Simulation summary

1. monoclinic BiSnIn$_{4}$Au$_{6}$ (C2/m), (010) in-plane biaxial strain of -1.2%: DFT-PBE volume 23.2 Å³ per atom
2. monoclinic ordered NbAs$_{0.25}$P$_{0.75}$ (Cc), Cc configuration, 38% heteroatomic pairs: DFT-PBE energy relative to the C2 order -5.342 meV/atom
3. tetragonal CsPbCl$_{3}$ (cesium lead trichloride) (I4/mcm): DFT-HSE06 theoretical smallest direct gap 3.154 eV
4. orthorhombic Ni$_{5}$Pt (Pmmm), -2% strain applied along the [001] axis: DFT-PBE lattice constant a 2.601 Å, lattice constant b 3.582 Å, lattice constant c 7.548 Å, density 11.54 g/cm³, mean distance to the nearest neighbour 2.437 Å, shortest distance from Pt to its first shell of neighbours 2.576 Å
5. orthorhombic NbTiHf$_{2}$N$_{4}$ (Cmmm), (001) in-plane biaxial strain of +0.5%: DFT-PBEsol density of states within about 0.2 eV of the Fermi level 0.401 states/eV per atom, energy relative to the unstrained cell 0.843 meV/atom, mean in-plane stress, positive in tension 2.889 GPa
6. tetragonal SnPbCs$_{2}$Br$_{6}$ (P4/mmm), +2.4% strain applied along the [100] axis: CHGNet 0.3.0 (machine-learned potential) volume 43.1 Å³ per atom
7. Nb2SSe3 (P-6m2): GFN1-xTB (tight binding) volume 17.2 Å³ per atom
8. trigonal TaSi$_{5}$C$_{6}$ (P3m1): DFT-r2SCAN density of states within about 0.4 eV of the Fermi level 0.155 states/eV per atom
9. orthorhombic NbOSe (Cmmm): SevenNet-0 (machine-learned potential) (remark: without LO-TO splitting) highest zone-center phonon frequency 466 cm⁻¹
10. triclinic TiSi$_{2}$GeO$_{8}$ (P-1): GW (G₀W₀@PBE) theoretical smallest direct gap 3.844 eV
11. Cd4SSe2Te (P3m1), -1% biaxial strain in the (0001) plane: DFT-PBEsol strain normal to the (0001) plane 0.954 %
12. pre-perovskite PTO (I4/m): DFT-r2SCAN (remark: doubtful: it includes the strain energy of another functional's geometry) formation energy -2.52 eV per atom [expt.: PbTiO3 (tetragonal, P4mm): formation enthalpy -1145.2 kJ/mol (298 K)]
13. SnNbSSe$_{3}$, atomically thin sheet, at the lattice parameters of VSnSSe$_{3}$: revPBE work function 5.12 eV
14. trigonal Mo$_{2}$WNbS$_{8}$ (P3m1), +1.5% strain applied along the [1-100] axis: PBE+D3(BJ) energy relative to the unstrained cell 2.324 meV/atom, uniaxial stress, positive in tension 2.976 GPa
15. tetragonal ordered Hf$_{0.25}$Zr$_{0.75}$Se$_{2}$ (P-4m2): DFT-r2SCAN theoretical band gap 0.64 eV
16. TaSe2 (P63/mmc), -0.75% biaxial strain in the (0001) plane: PBE+D3(BJ) density of states within about 0.2 eV of the Fermi level 0.814 states/eV per atom
17. trigonal NbSi$_{4}$C$_{5}$ (P3m1): DFT (LDA) density of states within about 0.2 eV of the Fermi level 0.344 states/eV per atom
18. Cu2GaAlO4 (P-3m1), +2% uniaxial strain along [0001], other dimensions held: DFT-PBE theoretical smallest direct gap 1.994 eV
19. orthorhombic Al$_{5}$NbTi$_{2}$ (Pmm2), (100) in-plane biaxial strain of -2%: PET-OMat-S (machine-learned potential) energy relative to the unstrained cell 7.505 meV/atom, mean in-plane stress, positive in tension -3.775 GPa
20. A15 AuTa$_{3}$: DFT-PBE lattice constant a 5.239 Å, density 17.09 g/cm³, mean distance to the nearest neighbour 2.697 Å [expt.: a = 5.22 Å (diffraction)]
21. orthorhombic AsAl$_{2}$B$_{3}$N$_{6}$ (Amm2): DFT (LDA) (remark: doubtful: it includes the strain energy of another functional's geometry) formation energy -0.69 eV per atom
22. hexagonal PtCo$_{4}$Ge (P-6m2): DFT (LDA) net magnetic moment 0.81 μB per atom
23. rhombohedral ordered MnNi$_{2}$In$_{0.5}$Ga$_{0.5}$ (R-3m): vdW-DF-cx (remark: doubtful: it includes the strain energy of another functional's geometry) formation energy -0.13 eV per atom
24. orthorhombic ordered Ge$_{0.0625}$Si$_{0.9375}$ (Amm2): DFT-r2SCAN volume 20.3 Å³ per atom
25. orthorhombic AgMo (Cmmm), +1% strain applied along the [001] axis: DFT-PBE density of states within about 0.2 eV of the Fermi level 0.685 states/eV per atom, mean Fermi velocity 5.609 10⁵ m/s
26. monoclinic AlCuI$_{3}$Br (Cm): DFT (LDA) theoretical band gap 0.43 eV
27. hexagonal Al$_{3}$Cu$_{3}$Ni$_{2}$ (P-6m2): MACE-MPA-0 (machine-learned potential) bulk modulus 130 GPa
28. monoclinic CrMoSi$_{2}$ (P2$_{1}$), (100) plane strained biaxially by +1.6%, remaining dimensions unchanged: CHGNet 0.3.0 (machine-learned potential) energy relative to the unstrained cell 6.361 meV/atom, mean in-plane stress, positive in tension 4.480 GPa
29. rhombohedral ordered Sc$_{0.5}$In$_{0.5}$N (R-3m), -4.5% strain applied along the [0001] axis: DFT-PBEsol static dielectric constant 39.5
30. monoclinic ScLa$_{5}$O$_{9}$ (Cm): MACE-MPA-0 (machine-learned potential) volume 16.2 Å³ per atom
31. orthorhombic Li$_{2}$SbNbO$_{6}$ (Amm2): AM05 hole mass (harmonic mean over directions) 2.593 m_e
32. rhombohedral Tl$_{3}$SbS$_{3}$ (R3m), uniaxial [11-20] strain of +2.25%, laterally clamped: HSE06@PBE theoretical band gap 1.80 eV [expt.: unstrained Tl3SbS3 (R3m): band gap 1.8 eV]